How well do first-principles methods describe C14H14NiO16 (P-1)?

Volume. In the lab it is 9.54 Å³/atom (150 K, diffraction). Calculations give 9.727 Å³/atom with vdW-DF, 9.008 Å³/atom with r²SCAN+rVV10 and 9.283 Å³/atom with rVV10.